First-principles data

crystal & space group & system & method & remark & result & experiment \\
\hline
triclinic C26H26S2 & P-1 & pressurized to 4 GPa & r2SCAN+D3(BJ) & - & mean electron mass 2.07 m_e & - \\
cubic HgIn7 & Fm-3m & - & r2SCAN & - & energy of formation 0.00 eV/atom & - \\
tetragonal BaAuRhP2 & I-4m2 & - & PBEsol & - & bulk modulus 72 GPa & - \\
tetragonal ordered Ba0.25Sr0.5Ca0.25MgCd2Co & I4/mmm & - & HSE06 & - & computed band gap 0.00 eV & - \\
orthorhombic WReTe4 & Cmm2 & - & LDA & doubtful: it includes the strain energy of another functional's geometry & energy of formation 0.03 eV/atom & - \\
orthorhombic zinc diphosphide & Pna21 & pressurized to 20 GPa & HLE17 & - & computed smallest direct gap 2.349 eV & ZnP2 (P41212) at ambient pressure: smallest direct gap 2.46 eV (optical spectra) \\
rhombohedral Ga2AlB2P5 & R3m & under uniaxial strain of +1% in the [0001] direction & r2SCAN & - & mean transverse strain -0.188 % & - \\
cubic silver tetracyanoborate & P-43m & under uniaxial strain of +0.8% in the [001] direction & DD-r2SCANH & - & computed smallest direct gap 8.618 eV & - \\